Computed values

[DFT-r2SCAN] Ni5Pt6 (P1, No. 1): bulk modulus = 219 GPa
[DFT-r2SCAN] Mg3Co4Al8 (Fm-3m, No. 225), neutral vacant cobalt site (Va_Co): change of the net moment by a vacancy = -2.15 μB
[DFT-r2SCAN] Li29MgZnO(CN2)15(NH2) (Cm, No. 8): net magnetic moment = 0.00 μB per atom
[DFT-PBEsol] CsTi4Mo6In4 (P4/mmm, No. 123): formation energy = -0.08 eV per atom
[DFT-r2SCAN] Na3CuAg2As2 (C2/m), neutral Ag vacancy, Ag-rich: formation energy = 0.86 eV
[DFT-r2SCAN] PaSnGe (Cmcm): volume = 23.8 Å³ per atom
[DFT-r2SCAN] yttrium disilicide (Cmcm, No. 63): shear modulus = 57 GPa, Young's modulus = 140 GPa
[DFT-r2SCAN] Sc3PdCu (105) (P4/nmm, No. 129): surface energy = 1.27 J/m²
[r²SCAN+rVV10] calcium cyanamide (P63/mmc, No. 194): volume = 14.3 Å³ per atom [measured: CaCN2 (R-3m): volume 14.54 Å³/atom (diffraction)]
[DFT-r2SCAN] V9Hg2B16 (0001) (R-3m, No. 166): work function = 4.54 eV
[DFT-r2SCAN] Ti2W7N10 (P4/mmm, No. 123): net magnetic moment = 0.00 μB per atom
[DFT-r2SCAN] Ba2CeYTi2N6 (P21, No. 4) (remark: the magnetic order is undecided): net magnetic moment = 0.08 μB per atom
[DFT-r2SCAN] BaZrN2 (P4/nmm, No. 129): density = 5.83 g/cm³, energy above competing phases = -136 meV/atom, cohesive energy = 5.85 eV/atom
[the study of doping limits (r²SCAN, against HSE06's band edges)] ordered Rb0.25K0.75CuTe (P-3m1, No. 164): p-type doping limit above the valence-band top = -1.21 eV, n-type doping limit below the conduction-band bottom = 1.09 eV
[DFT-r2SCAN] Tm13Te20 (P2/m): formation energy = -1.59 eV per atom
[r²SCAN+D4] Li3Ag14HBr18 (P31m, No. 157), non-spin-polarized: volume = 27.4 Å³ per atom
[r²SCAN+rVV10] K3Ba5Pt4Zn3C12P (P3m1, No. 156): formation energy = -0.40 eV per atom
[DFT-r2SCAN] ScVCo2Bi2 (001) (I-42d, No. 122), non-spin-polarized (remark: may be polar): surface energy = 1.60 J/m²
[DFT-r2SCAN] AgCd2AlO4 (I-42m, No. 121): elongation of the equilibrium shape = 1.08, flatness of the equilibrium shape = 1, share of the equilibrium shape on its main form of face = 50 %, mean surface energy of the equilibrium shape = 1.02 J/m², formation energy of a 5 nm particle = -1.517 eV per atom, sphericity of the equilibrium shape = 0.93
[DFT-r2SCAN] Nb10O23 (C2/m, No. 12): shear modulus = 64 GPa, Young's modulus = 174 GPa
[DFT-r2SCAN] Ti(SO4)(OH)2 (P-1, No. 2): density = 2.42 g/cm³, cohesive energy = 4.78 eV/atom [measured: Ti(SO4)(OH)2 (orthorhombic, P212121): density 2.71 g/cm³]
[DFT-r2SCAN] Th4TiN5 (Pmmn): formation energy = -1.73 eV per atom
[RPA, on RPBE's structures] LiIr2Sn2Ge2 (0001) (R-3m, No. 166), sites: 2: adsorption energy of CO in the RPA = -0.51 eV
[DFT-r2SCAN] Zr4Pb3C2 (0001) (P3m1, No. 156) (remark: on the first side of (0001), next to Pb): barrier to splitting adsorbed H2O in r2SCAN = 1.45 eV, barrier to splitting gaseous H2O in r2SCAN = 1.35 eV, energy of H2O's fragments side by side in r2SCAN = 0.99 eV, transition-state energy for splitting H2O in r2SCAN = 1.35 eV